PET-OMAD-S+D3(BJ) (machine-learned potential) gives B<sub>4</sub>PAsSb<sub>2</sub> (#160) a volume of 14.7 Å³/atom.
DFT-PBEsol gives FeCd2 (Cmcm) a volume of 17.0 Å³/atom.
MS-B86bl predicts that AgSn<sub>2</sub> (#225) has a volume of 25.3 Å³/atom.
DFT (r2SCAN) predicts that Cu<sub>3</sub>AsTe<sub>2</sub>Se<sub>2</sub> (#5) has a volume of 23.9 Å³/atom.
LAK predicts that B19 MoPt has a volume of 15.6 Å³/atom.
hybrid DFT (HSE06) gives NbAlCo<sub>4</sub> (#216) a volume of 11.7 Å³/atom.
vdW-DF2 predicts that CoTeI (#59) (pressurized to 3 GPa) has a volume of 27.1 Å³/atom.
PET-MAD-S 1.6 (machine-learned potential) predicts that AgAuCdGeTe4 (I-4) has a volume of 32.0 Å³/atom.
DFT-PBEsol gives V<sub>2</sub>TaMoSi<sub>4</sub> (#25) a volume of 14.0 Å³/atom.
DFT (r2SCAN) predicts that Ag2In2SeS3 (C2) has a volume of 25.4 Å³/atom.
DFT-PBEsol predicts that Rh<sub>2</sub>CuSi (#225) has a volume of 12.3 Å³/atom.
vdW-DF-cx predicts that Ba<sub>2</sub>SrSnO (#123) has a volume of 29.9 Å³/atom.
DFT-PBEsol predicts that ordered Ba<sub>0.5</sub>Sr<sub>2.5</sub>MgAg<sub>2</sub> (#139) has a volume of 31.1 Å³/atom.
As measured, unstrained CuGaSe2 (I-42d) has a volume of 21.76 Å³/atom (293 K, diffraction). CHGNet 0.3.0+D3(BJ) (machine-learned potential) gives chalcopyrite copper gallium selenide (#122) (uniaxial strain ∥ [100]: -1.6%) a volume of 21.6 Å³/atom.
SevenNet-0 (machine-learned potential) gives Ti3TaN (Pm-3m) a volume of 14.5 Å³/atom.
PBEsol+D3(BJ) gives Au<sub>2</sub>CdSiTe<sub>4</sub> (#121) a volume of 29.1 Å³/atom.
r2SCAN+D3(BJ) predicts that 1T-zirconium diselenide has a volume of 25.5 Å³/atom.
hybrid DFT (HSE06) predicts that ScHgGaAl (#47) has a volume of 18.5 Å³/atom.
SCAN predicts that Zr3TiO8 (P-43m) has a volume of 10.9 Å³/atom.
DFT-PBEsol predicts that CaCuPtSi<sub>2</sub> (#119) (under biaxial strain of +2.4% in the (001) plane) has a volume of 16.9 Å³/atom.
DFT (r2SCAN) gives Ba<sub>3</sub>FeBi<sub>2</sub>O<sub>9</sub> (#164) a volume of 14.9 Å³/atom.
DFT-PBEsol gives ordered LiHgP<sub>0.5</sub>Sb<sub>0.5</sub> (#160) a volume of 21.4 Å³/atom.
DFT (r2SCAN) gives CdGaSbTe (#160) (under biaxial strain of +0.75% in the (0001) plane) a volume of 32.2 Å³/atom.
DFT (r2SCAN) predicts that SrTiN<sub>2</sub> (#166) has a volume of 12.8 Å³/atom.
DFT (r2SCAN) gives ordered K<sub>0.5</sub>Rb<sub>0.5</sub>LiCdO<sub>2</sub> (#8) a volume of 15.0 Å³/atom.
PET-OMAD-S (machine-learned potential) predicts that Nb<sub>2</sub>Ti<sub>2</sub>C<sub>3</sub> (#160) has a volume of 11.8 Å³/atom.
DFT-PBEsol predicts that PtCuSb<sub>2</sub> (#164) has a volume of 19.8 Å³/atom.
hybrid DFT (HSE06) gives Sr<sub>2</sub>Mg<sub>4</sub>Pt<sub>2</sub>SnPb (#38) a volume of 25.2 Å³/atom.
SCAN+rVV10 predicts that InBNP (#160) has a volume of 13.8 Å³/atom.
DFT-PBEsol gives SnGe<sub>4</sub>Pb<sub>7</sub> (#156) a volume of 27.3 Å³/atom.
DFT-PBEsol gives HgSiS (#31) a volume of 20.5 Å³/atom.
DFT-PBEsol predicts that RbKPdBr<sub>4</sub> (#47) (pressurized to 1.5 GPa) has a volume of 31.4 Å³/atom.